DFT results

Crystal  Symmetry  System  Functional  Remark  Result  observed
Nb<sub>2</sub>V<sub>2</sub>N<sub>5</sub>  Cm, No. 8  -  AM05  -  density of states within about 0.4 eV of the Fermi energy 0.438 states/eV per atom  -
Ca<sub>3</sub>AuIn<sub>3</sub>Ge<sub>2</sub>  P-62m, No. 189  -  DFT (PBEsol)  -  volume 22.9 Å³/atom  -
Sc<sub>4</sub>NiCu<sub>3</sub>(110) surface  P4/mmm, No. 123  film thickness 11.2 Å  hybrid DFT (HSE06)  doubtful: it includes the strain energy of another functional's geometry  surface energy per unit area 1.34 J/m²  -
In<sub>2</sub>GaAlP<sub>4</sub>  Pm, No. 6  neutral Al vacancy (V<sub>Al</sub>) (site 2 of 2), 32-atom supercell, referenced to the pure elements  DFT (PBEsol)  doubtful: the cell, or its vacuum, may be too small for this result  ΔE<sub>f</sub> 3.61 eV  -
RhNi<sub>3</sub>Al<sub>4</sub>(110) surface  P4/mmm, No. 123  film thickness 8.2 Å  r2SCAN+rVV10  -  density of states within about 0.2 eV of the Fermi energy 0.511 states/eV per atom  -
MgNi4P2  R-3m  (11-20) surface, 7.5 Å film  hybrid DFT (HSE06)  -  calculated band gap 0.00 eV  -
AgCdGaTe<sub>2</sub>Se  Cc, No. 9  -  DFT (LDA)  doubtful: it includes the strain energy of another functional's geometry  ΔE<sub>mix</sub> vs. Cc AgCdGaTe<sub>3</sub> and Cc AgCdGaSe<sub>3</sub> -2.476 meV/atom  -
La<sub>4</sub>Pt<sub>3</sub>Au  Pmm2, No. 25  neutral La vacancy (V<sub>La</sub>) (next to 7 Pt), 32-atom supercell, referenced to the pure elements  hybrid DFT (HSE06)  doubtful: it includes the strain energy of another functional's geometry  ΔE<sub>f</sub> 3.19 eV  -
AgCu9  P4/mmm  (101) surface, 5.1 Å film  hybrid DFT (HSE06)  doubtful: it includes the strain energy of another functional's geometry  surface energy per unit area 1.40 J/m²  -
GaAl2N3  I-4m2  (100) surface, 4.7 Å film  DFT (PBEsol)  -  IP 5.34 eV  -
YSc<sub>2</sub>PtGa<sub>3</sub>Ge<sub>2</sub>(010) surface  Amm2, No. 38  film thickness 5.9 Å  r2SCAN+SOC  doubtful: it includes the strain energy of another functional's geometry  surface energy per unit area 1.07 J/m²  -
Rh2O3(II)-type Ga<sub>2</sub>O<sub>3</sub>(100) surface  -  film thickness 11.0 Å  DFT (PBEsol)  -  electron affinity χ 4.35 eV  Ga2O3 (C2/m): electron affinity = 4 eV (single crystal, (100) face, photoemission spectroscopy)
RbSbTe<sub>2</sub>  R3m, No. 160  -  DFT (PBEsol)  -  m<sub>h</sub>* (harmonic average over directions) 0.980 m₀; Hill-averaged shear modulus G<sub>H</sub> 14.89 GPa; VRH-averaged elastic modulus E 37.97 GPa; elastic constant C<sub>11</sub> 46.15 GPa; elastic constant C<sub>12</sub> 18.29 GPa  -
KNaSr<sub>2</sub>Cl<sub>6</sub>  R3, No. 146  -  DFT (PBEsol)  -  calculated maximum bandgap in the neighbourhood of the Fermi energy 5.303 eV; calculated energy separation between the highest filled and lowest empty states 5.303 eV  -
chalcopyrite CuAlS<sub>2</sub>  -  P at the Cu position (P<sub>Cu</sub>), on 1 of 8 sublattice sites  DD-RSH-CAM  -  calculated maximum bandgap in the neighbourhood of the Fermi energy 2.610 eV; calculated energy separation between the highest filled and lowest empty states 2.610 eV  undoped CuAlS2 (chalcopyrite, I-42d): band gap = 3.35 eV
Pb4SnSe2Te3  I4mm  (100) surface, 8.9 Å film  MACE-MPA-0 (machine-learned potential)  -  surface energy per unit area 0.17 J/m²  -
YScAu<sub>2</sub>Ga<sub>2</sub>  -  (11-20)-oriented slab, approximately 9 Å thick, with Cu on the outermost Au sites  hybrid DFT (HSE06)  -  density of states within about 0.2 eV of the Fermi energy 0.351 states/eV per atom  -
Y<sub>2</sub>Ga<sub>4</sub>ScAlN<sub>8</sub>  Amm2, No. 38  -  PET-OMAD-S (machine-learned potential)  -  volume 13.0 Å³/atom  -
CrF<sub>5</sub>  Pbcm, No. 57  -  rVV10  -  highest spin moment of any atom 0.821 μB  -
TiMnCoGe  F-43m  neutral Ge-on-Co antisite, 32-atom cell, from the pure elements  DFT (r2SCAN)  doubtful  ΔE<sub>f</sub> 3.14 eV  -
Sr<sub>3</sub>CaGe<sub>2</sub>S<sub>8</sub>  C2, No. 5  -  hybrid DFT (HSE06)  -  volume 27.2 Å³/atom  -
Sc<sub>2</sub>Zr<sub>3</sub>N<sub>4</sub>  P-3m1, No. 164  -  DFT (LDA)  doubtful: it includes the strain energy of another functional's geometry  ΔH<sub>f</sub> -2.09 eV/atom  -
Ba2ScP2  C2/c  C substituting for P, 1 in 12  MS0  -  density of states within about 0.4 eV of the Fermi energy 0.548 states/eV per atom  -
Ge5Si7  Pmm2  Co substituting for Si (site 3 of 7), 1 in 28  r2SCAN+rVV10  -  calculated energy separation between the highest filled and lowest empty states 0.000 eV  -